Calculated properties

- CaCr4C4 (I4/m, tetragonal): r2SCAN meta-GGA E_form -0.07 eV per atom
- Cu2MoO4 (Fddd, orthorhombic): r2SCAN+U E_form -1.27 eV per atom
- Zn2OSe (I-42d, tetragonal): r2SCAN meta-GGA E_form -1.14 eV per atom
- sulvanite-type copper tantalum telluride: HSEsol E_form -0.37 eV per atom
- MnIn2F6 (P-1, triclinic): r2SCAN+rVV10 E_form -2.66 eV per atom
- LiTa3B8 (P6/mmm, hexagonal): r2SCAN meta-GGA E_form -0.61 eV per atom
- MgBe2Te3 (Cmc21, orthorhombic): r2SCAN+rVV10 E_form -0.62 eV per atom
- Y2HfN3 (Immm, orthorhombic): r2SCAN meta-GGA E_form -1.96 eV per atom
- Ta5Si3N (P63/mcm): r2SCAN meta-GGA E_form -0.74 eV per atom
- TbMn4Al8 (I4/mmm, tetragonal): r2SCAN meta-GGA E_form -0.37 eV per atom
- Fe8Ir (R-3, rhombohedral): r2SCAN meta-GGA E_form -0.08 eV per atom
- CaSiO3 (calcium metasilicate) (C2/c, monoclinic): r2SCAN meta-GGA E_form -3.23 eV per atom; vs expt.: CaSiO3 (P-1): formation enthalpy -1635 kJ/mol (298 K, Kubaschewski's thermochemical tables)
- LiBaYTe3 (Cmcm, orthorhombic): r2SCAN meta-GGA E_form -1.75 eV per atom
- CaCd2Te3 (Cc, monoclinic): r2SCAN+rVV10 E_form -0.85 eV per atom
- CaGeF6 (Fm-3m, cubic): r2SCAN meta-GGA E_form -3.30 eV per atom
- Sc4CoNi2 (R-3m, rhombohedral): revTPSS E_form -0.31 eV per atom
- KHf4S8 (R-3m, rhombohedral): r2SCAN meta-GGA E_form -1.83 eV per atom
- YTi2N3 (I4/mmm): r2SCAN meta-GGA E_form -1.72 eV per atom
- MnPtSb (F-43m): r2SCAN meta-GGA E_form -0.61 eV per atom
- Tm2O2S (thulium oxysulfide) (P-3m1, trigonal): HSE06 hybrid DFT E_form -3.42 eV per atom
- LuAM (LuAM): r2SCAN+rVV10 E_form -3.71 eV per atom
- Co2MnPb (Fm-3m): r2SCAN meta-GGA E_form 0.22 eV per atom
- zinc-blende gallium arsenide: r2SCAN meta-GGA E_form -0.45 eV per atom; vs expt.: formation enthalpy -17 kcal/mol (298 K)
- Suzuki phase Na6MnCl8: r2SCAN meta-GGA E_form -2.01 eV per atom